First-principles data

Within MACE-MPA-0 (machine-learned potential), La2MgSiO6 (#87) is found to have an average volume per atom of 11.3 A^3/atom.
Within LDA, Ca2AgGaTe4 (I-42m) is found to have an average volume per atom of 34.7 A^3/atom.
AuLiGe2 (#187) was studied in PET-MAD-S 1.6 (machine-learned potential), where its average volume per atom equals 30.1 A^3/atom.
Within HSE, CaBaS2 (#166) (-0.8% (0001) biaxial strain) is found to have an average volume per atom of 27.5 A^3/atom.
HfAgPO5 (#15) was studied in HSE, where its average volume per atom equals 13.2 A^3/atom.
Within GGA-PBEsol, AuSr2 (#58) (-1.2% (010) biaxial strain) is found to have an average volume per atom of 39.3 A^3/atom.
Al2Cs2Sb2S (#12) was studied in GGA-PBEsol, where its average volume per atom equals 33.0 A^3/atom.
Within r²SCAN+SOC, NiIrW2 (#25) (uniaxial strain ∥ [100]: -1.5%) is found to have an average volume per atom of 14.0 A^3/atom.
Mo2Ti2CN (#44) was studied in SG4, where its average volume per atom equals 12.2 A^3/atom.
Within SevenNet-l3i5 (machine-learned potential), famatinite Cu3SbS4 (I-42m) is found to have an average volume per atom of 19.8 A^3/atom. In the lab, it shows a volume of 19.55 Å³/atom (diffraction).
Si5C2Ge3 (#160) (P = 4 GPa) was studied in r²SCAN, where its average volume per atom equals 16.0 A^3/atom.
Ca4AlAs (P4/mmm) was studied in GGA-PBEsol, where its average volume per atom equals 31.2 A^3/atom.
Within PET-OMat-S (machine-learned potential), BaBiO2Br (I4mm) is found to have an average volume per atom of 24.0 A^3/atom.
Sr2ZnAlIn2 (P1) was studied in r²SCAN, where its average volume per atom equals 26.9 A^3/atom.
Within HSE, AlGaIn2As4 (#156) is found to have an average volume per atom of 25.7 A^3/atom.
AlWNb (#107) was studied in LDA, where its average volume per atom equals 16.0 A^3/atom.
YN2 (#15) was studied in BLYP, where its average volume per atom equals 13.3 A^3/atom.
Within GAM, Sr2Pd2Ag (C2/m) is found to have an average volume per atom of 27.3 A^3/atom.
Within GGA-PBEsol, Al5As3Se3 (#25) is found to have an average volume per atom of 23.8 A^3/atom.
Mg2Zn3S4Se (I-4m2) was studied in r²SCAN+D4, where its average volume per atom equals 21.2 A^3/atom.
Cd4SSe2Te (#12) was studied in HSE, where its average volume per atom equals 23.7 A^3/atom.
AlZn3 (#44) was studied in r²SCAN, where its average volume per atom equals 15.1 A^3/atom.
Within LDA, MgCu3B (Pm-3m) is found to have an average volume per atom of 12.0 A^3/atom.
Si3Ge5 (#38) was studied in r²SCAN, where its average volume per atom equals 21.7 A^3/atom.
Sn3Cu2La (#191) was studied in optB86b-vdW, where its average volume per atom equals 22.6 A^3/atom.
Al2ScYN4 (#160) (-0.8% (10-10) biaxial strain) was studied in GGA-PBEsol, where its average volume per atom equals 10.4 A^3/atom.
Within rVV10, OBr2 (#141) is found to have an average volume per atom of 22.8 A^3/atom.
Within r²SCAN, BiFrBr6 (#148) (+1.5% (11-20) biaxial strain) is found to have an average volume per atom of 38.2 A^3/atom.
Within r²SCAN+rVV10, ZrHf2SSe5 (P3m1) (-1% uniaxial strain along [11-20]) is found to have an average volume per atom of 24.7 A^3/atom.
Within LDA, W2VNb (#216) is found to have an average volume per atom of 15.2 A^3/atom.
Within r²SCAN, InSc2Y3N6 (#156) is found to have an average volume per atom of 13.2 A^3/atom.
Within MACE-MPA-0 (machine-learned potential), Cu2InNi (#119) is found to have an average volume per atom of 13.8 A^3/atom.